HfTiS4 in Pc / GGA-PBE / a-axis length 6.038 Å / cell length b 5.972 Å / c lattice constant 6.245 Å
trigonal Al₂Cu in No. 164, Ag(Cu), +2% biaxial strain in the (0001) plane (cubic {111}), 1 in 9 substituted / GGA-PBEsol / a-axis length 2.889 Å / c lattice constant 6.148 Å / average nearest-neighbor distance at the 12-coordinate dopant site 2.771 Å / relative change in volume per atom 0.781 %
Ge / GGA-PBE / a-axis length 5.767 Å; vs experimental value: a = 5.658 Å (298 K)
omega-phase Ti / GGA-PBEsol / a-axis length 4.515 Å / c lattice constant 2.800 Å / mass per unit volume 4.825 g/cm^3 / average nearest-neighbor distance ⟨d_NN⟩ 2.671 Å / shortest interatomic contact 2.607 Å; vs experimental value: a = 4.627, c = 2.83 Å (polycrystal, X-ray diffraction); Ti (P63/mmc): density 4.49 g/cm³ (given as specific gravity)
orthorhombic PdSn₄ in No. 68 / GGA-PBE / a-axis length 6.535 Å / cell length b 11.64 Å / c lattice constant 6.525 Å / mass per unit volume 7.776 g/cm^3 / average nearest-neighbor distance ⟨d_NN⟩ 2.824 Å / shortest interatomic contact 2.824 Å; vs experimental value: a = 6.442, b = 11.445, c = 6.389 Å (diffraction, on the paper's own axes)
orthorhombic VSn₂ in No. 70 / r²SCAN / a-axis length 5.502 Å / cell length b 9.426 Å / c lattice constant 18.62 Å; vs experimental value: a = 5.485, b = 9.488, c = 18.667 Å (diffraction, on the paper's own axes)
CdO, (110) thin film, around 9 Å in thickness / GGA-PBEsol / a-axis length 3.587 Å / cell length b 5.073 Å / average nearest-neighbor distance ⟨d_NN⟩ 2.145 Å / vertical height h between the lowest and highest atoms 7.230 Å
β-H₂CdO₂, +1% biaxial strain in the (0001) plane, indexed on the ordered cell / PBE+D3(BJ) / a-axis length 3.578 Å / c lattice constant 4.556 Å; vs experimental value: unstrained H2CdO2 (P-3m1): a = 3.496, c = 4.702 Å
NiCuAl2 in Cm, Fe substituting for Cu, 11.1% Fe / GGA-PBE / a-axis length 8.880 Å / cell length b 2.919 Å / c lattice constant 4.160 Å / average nearest-neighbor distance at the 13-coordinate dopant site 2.659 Å / relative change in volume per atom -0.430 %
Ga₂TeSe, 2D sheet / GGA-PBE / a-axis length 3.981 Å / vertical height h between the lowest and highest atoms 4.902 Å
orthorhombic HfTi₃O₈ in No. 65 / GGA-PBE / a-axis length 6.632 Å / cell length b 6.677 Å / c lattice constant 6.090 Å
Ni4TiSiO8 in F-43m / GGA-PBEsol / a-axis length 8.147 Å